| formula | space group | system | functional | computed band gap E_g [eV] | expt. |
|---|---|---|---|---|---|
| Ra3Sr3Se2O4 | P-1, No. 2 | - | LC-ωPBE | 7.52 | - |
| lanthanum vanadate | P2/c, No. 13 | at the lattice parameters of LaTaO4 | HSE06 | 3.49 | unstrained LaVO4 (monoclinic monazite, P21/c): band gap 3.5 eV (powder) |
| Al3AsSb2 | P3m1, No. 156 | external pressure of 2 GPa | PBEsol | 0.47 | - |
| CaCd2Ga2N4 | Cm | on the lattice of CaMg2Ga2N4 | GW (G0W0 from r2SCAN) | 1.54 | - |
| Al4C2SSe | I-4, No. 82 | - | PBEsol | 1.36 | - |
| La2H2Te2SeS | Pm, No. 6 | - | rev-vdW-DF2 | 1.96 | - |
| BaB2GeO6 | R-3 | -1.5% uniaxial strain along [0001] | DD-RSH-CAM | 8.54 | - |
| titania | Pnma, No. 62 | - | r2SCAN | 2.89 | TiO2 (anatase, I41/amd): band gap 3.2 eV (bulk value) |